Computed values

Mg2O6SrTe (R-3), pressure: 10 GPa by DFT-PBEsol (remark: without LO-TO splitting) => top optical phonon 781 cm-1
In2Ni3Te2 (R-3m) by DFT-PBEsol => density of states within about 0.2 eV of the Fermi level 0.490 states/eV per atom, shear modulus (Hill average) 37.03 GPa, Young's modulus (Hill average) 96.30 GPa, elastic constant C11 134.6 GPa, elastic constant C12 61.97 GPa, elastic constant C13 54.89 GPa
GaInLi2S4 (I-4) by DFT-PBEsol => hole mass (harmonic mean over directions) 0.639 m_e, shear modulus (Hill average) 18.66 GPa, Young's modulus (Hill average) 48.89 GPa, elastic constant C11 56.84 GPa, elastic constant C12 30.81 GPa
CHfOZr (R3m) by DFT-HSE06 => energy of formation -1.83 eV/atom
Al6NbRh4Ta (I4/mmm) by DFT-PBEsol => longitudinal speed of sound in a polycrystal 6.196 km/s, transverse speed of sound in a polycrystal 3.412 km/s, elastic Debye temperature 467.6 K
MnS2 (P-3m1) by DFT-HSE06 (remark: doubtful: it includes the strain energy of another functional's geometry) => energy of formation -0.56 eV/atom; vs experimental value: MnS2 (Pa-3): formation enthalpy -223.9 kJ/mol (298 K)
Al6BGaN8 (P-4m2) by DFT-r2SCAN (remark: without LO-TO splitting) => top optical phonon 843 cm-1
N3TaW2 (R32) by PET-OMat-S (machine-learned potential) (remark: without LO-TO splitting) => top optical phonon 517 cm-1
zinc diphosphide (Pna21) by r2SCAN+rVV10 => calculated smallest direct gap 1.984 eV; vs experimental value: ZnP2 (P43212): smallest direct gap 2.46 eV (at an unstated temperature)
AlCuMg4 (I422) by LAK => density of states within about 0.4 eV of the Fermi level 0.342 states/eV per atom
Cd2Zn4S3Se3 (P3m1), +1% biaxial strain in the (10-10) plane by DFT-PBEsol => calculated smallest direct gap 0.546 eV
GaRu3Ti2 (P4/mmm) by DFT-PBEsol => volume 13.9 Å³/atom
Cs5AgCl4 (I4/mmm) by r2SCAN+SOC => volume 44.8 Å³/atom
HfIrRhNi (Pmmm) by mBEEF => volume 14.0 Å³/atom
As2BaSr2 (P-3m1) by DFT-r2SCAN => static permittivity 14.7
Ag2SeSiTe2 (Cmc21) by HISS+SOC => calculated smallest direct gap 1.564 eV
AlKO3 (P4mm) by DFT-PBEsol => density of states within about 0.2 eV of the Fermi level 1.452 states/eV per atom, Drude plasma energy (mean over directions) 2.633 eV, Drude plasma energy (in the basal plane) 3.214 eV, Drude plasma energy (along c) 0.372 eV, resistivity times mean free path, ρλ (mean over directions) 12.86 10⁻¹⁶ Ω m², resistivity times mean free path, ρλ (in the basal plane) 8.823 10⁻¹⁶ Ω m²
KBa2BiO5 (Immm), -3% biaxial strain in the (010) plane by DFT-r2SCAN => calculated band gap 2.26 eV
In2Sr (I41/amd) by r2SCAN+SOC => volume 32.3 Å³/atom
Hg4PbSeTe4 (R3m) by DFT-PBEsol (remark: without LO-TO splitting) => top optical phonon 141 cm-1
MnGa4 (Im-3m), at 8 GPa by MACE-MPA-0 (machine-learned potential) => highest zone-centre vibration of the computed cell 308.1 cm⁻¹
HfNi2Cu3 (Cmmm) by vdW-DF2 => calculated band gap 0.00 eV
C3Si4Sn3 (R3m), (0001)-plane biaxial strain: +3%, cell clamped out of plane by DFT-PBEsol => lowest optical phonon at the zone centre (negative if imaginary) 40.22 cm⁻¹
Cd3MgSe4 (P-43m) by DFT-r2SCAN => bulk modulus 51 GPa